Sr₂TlInCl₆ (space group R3) by vdW-DF-cx → heat of formation -2.12 eV atom⁻¹
MnAl (space group Pm3̄m), +1.6% biaxial strain in the (110) plane by r2SCAN → volume 14.4 Å^3/atom
Sc₂SbSe (space group R3m) by r2SCAN → basal-plane resistivity scaling figure of merit (ρ0λ) 15.32 10⁻¹⁶ Ω m², ρλ product along [001] 39.19 10⁻¹⁶ Ω m²
Hf₃Pd (space group P4/mmm) by LDA → heat of formation -0.39 eV atom⁻¹
CuSnAs (space group P6₃mc) by HSE06 → volume 22.6 Å^3/atom
Ag₂LiInBr₂Cl₄ (space group P1) by PBEsol → heat of formation -0.97 eV atom⁻¹
W₂Ni (space group I4/mcm) by MACE-MPA-0 (machine-learned potential) → bulk modulus B0 258 GPa
Sr₂LaSbO₆ (space group C2/m) by PBEsol → CBM effective mass 0.58 mₑ
ScAlTa₂O₈ (space group Imm2) by HSE06 → frequency of the lowest Γ-point optical mode (negative values denote imaginary frequencies) 95.70 cm-1
KNaSn2Cl6 (space group R3) by PBEsol → heat of formation -1.41 eV atom⁻¹
HfS (space group I41md), -3% biaxial strain in the (001) plane by MACE-MPA-0+D3(BJ) (machine-learned potential) (remark: without LO-TO splitting) → highest-frequency Γ mode without LO–TO splitting 315 cm-1
Al₂In₂PAsSb₂ (space group Cm) by TM → ΔH_mix relative to In₄PAsSb₂ (Cm) and Al₄PAsSb₂ (Cm) 8.425 meV/atom
Fr2NbOF5 (space group I4mm) by PBEsol → heat of formation -2.99 eV atom⁻¹
BaRh2Ga3 (space group P6/mmm) by HSE06 → volume 19.3 Å^3/atom
ScPt₂Sn (space group I4/mmm) by r2SCAN → volume 17.7 Å^3/atom; vs lab value: ScPt2Sn (Fm-3m): volume = 17.28 Å³/atom (diffraction)
FrCsPb₂F₆ (space group Fm3̄m), -0.8% biaxial strain in the (111) plane by r2SCAN → frequency of the lowest Γ-point optical mode (negative values denote imaginary frequencies) -71.41 cm-1
MgLa2 (space group P4/mmm) by HSE06 → heat of formation -0.10 eV atom⁻¹
CsRbPb2STe2 (space group Cm), +3.6% shear strain between [001] and [010] by r2SCAN → mean NN distance 3.058 Å, minimum distance from S to its nearest neighbors 2.714 Å, longest center-to-vertex distance in the S coordination polyhedron 2.718 Å
Mg₄PdSn (space group I422) by revTPSS → density of electronic states g(E) within roughly 0.2 eV on either side of the Fermi level 0.434 states/eV per atom
Ca₂Rh₃Cd (space group R3̄m) by rVV10 → volume 19.8 Å^3/atom
MgCd2ZnSe4 (space group Pmm2) by PBEsol → heat of formation -0.75 eV atom⁻¹
VRhGa (space group I4mm) by r2SCAN → mass density 9.130 g cm⁻³, mean NN distance 2.605 Å, cell parameter a 2.836 Å, c-axis lattice parameter 10.11 Å, mean bond length between the Rh site and its 14 nearest neighbours 2.784 Å
Hf2MoPd (space group P4/mmm) by r2SCAN → density of electronic states g(E) within roughly 0.2 eV on either side of the Fermi level 0.643 states/eV per atom, average electron speed at the Fermi level 4.396 10⁵ m/s
PdGa2 (space group I4/mcm) by PET-MAD-S 1.6 (machine-learned potential) → volume 16.1 Å^3/atom